DFT results

PBEsol gives RbCuSe [P63/mmc] a cell volume per atom of 25.4 Å³ per atom.
r2SCAN+SOC gives La10Ag8ZnAu [I4/mmm] (remark: doubtful: it includes the strain energy of another functional's geometry) a formation energy of -0.33 eV per atom.
revTPSS predicts that Ca2InSbO6 [R3] has an electron band mass of 0.38 m₀.
vdW-DF-cx predicts that Ti2IrRhCo2Al2 [P-4m2] (remark: doubtful: it includes the strain energy of another functional's geometry) has a formation energy of -0.82 eV per atom.
PBEsol predicts that CaPdCu [Imma] has a Debye temperature from elastic wave velocities of 315.8 K.
PBEsol gives IrAu7 [Fm-3m] an electronic density of states near the Fermi level (within about 0.2 eV) of 0.568 states/eV per atom.
MACE-MPA-0 (machine-learned potential) gives silicon phosphide [Pnnm] (at a pressure of 8 GPa) a cell volume per atom of 16.5 Å³ per atom. When SiP (Cmc21) at ambient pressure is measured, the volume is 20.64 Å³/atom (293 K, diffraction).
PBEsol predicts that AgFe2SbTe4 [Aem2] ((001) in-plane biaxial strain of +2.4%) has an electronic density of states near the Fermi level (within about 0.4 eV) of 0.800 states/eV per atom, a spin polarization near the Fermi level of 4.44 %, a largest on-site spin moment of 2.704 μB, a total energy per atom referenced to zero strain of 3.938 meV atom⁻¹ and an average in-plane normal stress (+ tensile, − compressive) of 0.873 GPa.
r2SCAN gives Ge5Si7C4 [Pm] a shortest Ge nearest-neighbour distance of 2.010 Å and a longest Ge bond length in the first coordination shell of 2.391 Å.
GW (G₀W₀@r2SCAN) gives TiP2O6F2 [P-3m1] a calculated energy gap of 4.99 eV.
PBEsol predicts that Rb2PdF3Cl [Amm2] has a bulk modulus B_0 of 19 GPa.
PET-OMAD-S (machine-learned potential) gives Cd6LaSc [P4/mmm] (+1.6% equibiaxial strain in (001), other strain components zero) a total energy per atom referenced to zero strain of 4.185 meV atom⁻¹ and an average in-plane normal stress (+ tensile, − compressive) of 1.792 GPa.
PBEsol+DMFT gives B2 RhIn a max. long-lived d moment (PM state) of 0.088 μB, a largest equal-time local magnetic moment of any d shell of 1.143 μB and a ratio of the quasiparticle effective mass to the band mass of 1.147.
HSE06 gives NaLaZr2O6 [R3] (remark: doubtful) a hole effective mass (harmonic mean over directions) of 3.751 m₀.
PBEsol predicts that YAu4Li2 [I4/mmm] has a formation energy of -0.66 eV per atom.
PBEsol gives PbZnOTe [P63mc] a Debye temperature from elastic wave velocities of 200.3 K.